Tm₄Pr₂Co₂Sn in No. 71; DFT (PBE); E_f -0.3 eV atom⁻¹
SiGe in No. 119; DFT (LDA); DOS within ~0.2 eV of E_F 0.353 states/eV per atom; mean Fermi speed 13.29 10⁵ m/s
Ru₃Ir in No. 164, +2% equibiaxial strain in (112̄0); DFT (r2SCAN); cell parameter a 2.748 Å; c lattice constant 17.57 Å; theoretical density 14.55 g/cc; average nearest-neighbour interatomic distance 2.669 Å; shortest center-to-vertex distance in the Ir coordination polyhedron 2.684 Å; maximum distance from Ir to its first-shell neighbors 2.824 Å
FePt₂Ni₉ in No. 123, uniaxially strained by -1% along [001]; EAM (force field); mean atomic volume 11 A^3/atom
olivine-type NaGdGeO₄; PBE+U; cell parameter a 11.65 Å; b 6.606 Å; c lattice constant 5.364 Å; vs lab value: a = 11.549, b = 6.533, c = 5.301 Å (polycrystal, 295 K, powder X-ray diffraction, on the paper's own axes)
Pb2SnS2Se in Cm; SCAN; theoretical electronic band gap 0.6 eV
Rb₃V₃O₈ in No. 164; DFT (r2SCAN); net spin moment 0.1 μ_B/atom
TiTaGeSi₃ in No. 21, -1.5% equibiaxial strain in (010); DFT (r2SCAN); cell parameter a 4.776 Å; b 8.447 Å; c lattice constant 8.500 Å; theoretical density 7.471 g/cc; average nearest-neighbour interatomic distance 2.500 Å; shortest center-to-vertex distance in the Ti coordination polyhedron 2.531 Å
tetragonal hafnium(IV) oxide, uniaxially strained by +0.5% along [001]; DFT (PBE); avg. transverse strain ε_T -0.047 %
B1 columbium carbide; SCAN; DOS within ~0.2 eV of E_F 0.351 states/eV per atom; mean Fermi speed 8.506 10⁵ m/s
Pd₃Ta in No. 139, in the Pd₃Cu lattice; AM05; DOS within ~0.2 eV of E_F 0.325 states/eV per atom; mean Fermi speed 5.667 10⁵ m/s
CoCuAl2 in P4/mmm; DFT (PBEsol); mean atomic volume 12 A^3/atom